[PBEsol] LiC (space group Fm-3m) (remark: doubtful): volume = 9.3 Å³ per atom; vs observed: LiC (Immm): volume = 11.99 Å³/atom (diffraction)
[PET-MAD-S 1.6 (machine-learned potential)] AlCu (space group R-3m): volume = 13.4 Å³ per atom; vs observed: AlCu (C2/m): volume = 14.03 Å³/atom (diffraction)